First-principles data

At the r2SCAN level, hexagonal Fe3Ge shows an atomic volume of 12.2 A^3/atom. Experiment gives it a volume of 12.21 Å³/atom (diffraction).
At the r2SCAN+U level, MnTeO4 in No. 13 shows an atomic volume of 11.8 A^3/atom.
At the strained cells' levels (r2SCAN, without spin-orbit coupling) level, BiBa3BO3 in No. 194 (temperature: 900, bands: hse06, carriers: holes, doping: 19) shows a hole deformation potential Ξh of 1.9 eV.
At the r2SCAN+rVV10, from the Fermi surface level, BiSb4S8 in No. 216 shows a mean plasma frequency of 1.08 eV.
According to r2SCAN0, hibonite (Al12CaO19) has a calculated smallest direct gap of 7.88 eV, a ρ of 3.87 g cm⁻³ and a decomposition energy ΔEd (compound minus competing phases) of 5 meV/atom. Experimentally, Al12CaO19 (P63/mmc) has a density of 3.731 g/cm³ (hexagonal).
According to HSE06, of the electrons alone, at long wavelengths, TiNaRbO3 in No. 15 has a Δn of 0.192 and a refraction index of 1.741.
At the r2SCANh level, Ga2SiSe in No. 122 shows a calculated energy band gap of 1.85 eV.
At the r2SCAN+rVV10 level, AgCuSe2 in C2/m shows a phonon mean free path at 50% cumulative lattice thermal conductivity at 300 K (BTE, r2SCAN) of 5.6 nm and a r2SCAN BTE 4ph share of heat-carrying phonon scattering at T = 300 K of 27.0 %.
According to r2SCAN, InOF in No. 70 has a ρ of 6.57 g cm⁻³, a decomposition energy ΔEd (compound minus competing phases) of -23 meV/atom and a cohesive energy of the solid of 4.34 eV atom⁻¹. Experiment gives it a density of 6.6 g/cm³.
At the r2SCAN+U level, FeIrO4 in I41md shows a modulus of rigidity of 89 GPa and a Young modulus of 236 GPa.
According to r2SCAN, CaSc2O4 in Cmcm has an atomic volume of 11.8 A^3/atom. In the lab, CaSc2O4 (Pnma) shows a volume of 12.20 Å³/atom (diffraction).
According to r2SCAN, Nb2BaNaO6 in No. 123 has a transparency bandwidth above the lowest plasmon energy of 2.30 eV, a width of the hyperbolic energy window of 0.00 eV, a chroma C* of 25, a L* of 20, a colour coordinate a* of -1 and a b* (yellowness/blueness) of -25.
According to HSE06, WBi6O12 in No. 148 has a magnetic moment of 0.00 Bohr magnetons per atom.
At the r2SCAN+U level, double perovskite WMnBa2O6 shows a magnetic moment of 0.00 Bohr magnetons per atom.
According to r2SCAN, ZnMgO2 in No. 156 has a largest principal value of the r2SCAN BTE lattice thermal conductivity tensor at 300 K of 51.32 W m-1 K-1 and a κL(isotopically pure)/κL(natural) − 1 (r2SCAN, 300 K) of 8.9 %.
At the DD-r2SCANH with spin-orbit coupling level, Cu3TaSe4 in I-42m shows a calculated energy band gap of 0.98 eV. In the lab, Cu3TaSe4 (P-43m) shows a band gap of 2.43 eV (powder, optical absorption).